First-principles data

hexagonal CdTe (cadmium(II) telluride) (P6422) was studied in r2SCAN+rVV10, where its cell volume per atom equals 31 Å^3/atom. Experiment gives CdTe (F-43m) a volume of 34.01 Å³/atom (diffraction). Within hybrid DFT (HSE06), rhombohedral AlCaNbO6Pb (R3) is found to have a calculated smallest valence-to-conduction band separation at the same k-point of 4.23 eV and a calculated band gap with SOC of 3.84 eV. The (20-21) surface of ZrOs2 (P63/mmc) was studied in DFT (r2SCAN), where its E_surf equals 2.9 J/m². Within hybrid DFT (HSE06), tetragonal O5SiW (P4/n) is found to have a calculated smallest valence-to-conduction band separation at the same k-point of 4.84 eV. Within DFT (r2SCAN), orthorhombic IrLaNi4 (Cmmm) is found to have a highest magnetic moment on any atom of 0.50 μB, a magnetization of 0.22 T, a modulus of the electron spin polarization P(E_F) of 23 % and a magnetic energy difference ΔE = E_other − E_FM (lowest-energy other order) of 6 meV per magnetic atom. rhombohedral FeNi2O6Ta (R3) was studied in hybrid DFT (HSE06), where its cell volume per atom equals 10 Å^3/atom. Within DFT (r2SCAN), tetragonal AgAlAuInTh (P4/nmm) is found to have a crystal density of 10.39 g/cm³, a crystal binding energy relative to isolated atoms of 4.14 eV per atom and a density of states at the Fermi energy of 0.386 per eV per atom. Within hybrid DFT (HSE06), cubic K2Se3Te (P213) is found to have a calculated smallest valence-to-conduction band separation at the same k-point of 2.21 eV. Within DFT (r2SCAN), the (0001) surface of Ti3C (R-3m) is found to have a workfunction of 4.8 eV. Within r2SCAN+rVV10, cubic GeRu9Sb8Zn6 (110) (Fm-3m) is found to have an E_surf of 1.8 J/m². Within r2SCAN+rVV10, cubic Mo4Se8Si (F-43m) is found to have a cell volume per atom of 20 Å^3/atom. rhombohedral S3SbTl3 (R3m) was studied in r2SCAN+rVV10, where its calculated band-gap energy equals 0.7 eV. In experiments on S3SbTl3 (R3m), the band gap is 1.48 eV (direct). tetragonal NbSb (P4/n) was studied in DFT (r2SCAN), where its crystal density equals 8.28 g/cm³, its decomposition energy ΔE_d (compound minus competing phases) equals 85 meV atom⁻¹, its crystal binding energy relative to isolated atoms equals 4.76 eV per atom and its density of states at the Fermi energy equals 0.52 per eV per atom. rhombohedral As4S4Sc7Sr (R-3m) was studied in DFT (r2SCAN), where its crystal density equals 4.27 g/cm³, its decomposition energy ΔE_d (compound minus competing phases) equals 27 meV atom⁻¹, its crystal binding energy relative to isolated atoms equals 5.22 eV per atom and its density of states at the Fermi energy equals 0.30 per eV per atom. orthorhombic Sr2SiO4 (distrontium silicate) (Pnma) was studied in DFT (r2SCAN), where its crystal density equals 3.96 g/cm³, its decomposition energy ΔE_d (compound minus competing phases) equals 53 meV atom⁻¹ and its crystal binding energy relative to isolated atoms equals 6.05 eV per atom. When it is measured, the density is 4.5 g/cm³ (orthorhombic, 298 K). Within DFT (r2SCAN), rhombohedral Lu6N20Zr13 (0001) (R-3m) is found to have an E_surf of 0.5 J/m². Within hybrid DFT (HSE06), orthorhombic Cd8O16Si3Sn (C222) is found to have a ΔH_f of -1.7 eV per atom. Within r2SCAN+rVV10, α-zinc aluminum sulfide is found to have a ΔH_f of -1.2 eV per atom. Within r2SCAN+rVV10, trigonal FGaHP (P-3m1) is found to have a shear modulus G of 15 GPa and a Young's modulus of elasticity of 37 GPa. Within DFT (r2SCAN), orthorhombic Cu2O2Sr (112) (Immm) is found to have an E_surf of 0.4 J/m². rhombohedral Cs4F24K4Rb6Si4Te3 (0001) (R-3m) was studied in DFT (r2SCAN) (remark: about 0.5 eV more on a face of like energy), where its ionization energy (IE) calculated with a semilocal XC functional equals 2.67 eV and its semi-local DFT electron affinity (EA) equals 0.12 eV. Within r2SCAN+rVV10, orthorhombic Cu4SeTe5 (Pmmn) (remark: with most of the surface rearranged) is found to have a Wulff shape elongation of 1.01, an ECS flatness of 1.08, a percentage of total facet area from the dominant form in the equilibrium morphology of 40 %, a ⟨γ⟩_Wulff of 0.42 J/m², a formation energy at a particle size of 5 nm of 0.068 eV per atom and a Wadell sphericity of the Wulff polyhedron of 0.95. triclinic Mg3Mn2N10Ti5 (P-1) was studied in DFT (r2SCAN), where its crystal density equals 4.73 g/cm³, its decomposition energy ΔE_d (compound minus competing phases) equals 33 meV atom⁻¹, its crystal binding energy relative to isolated atoms equals 5.56 eV per atom and its density of states at the Fermi energy equals 0.11 per eV per atom. Within r2SCAN+rVV10, orthorhombic Cs4Se3Zn (Pnma) is found to have a shear modulus G of 6 GPa and a Young's modulus of elasticity of 16 GPa.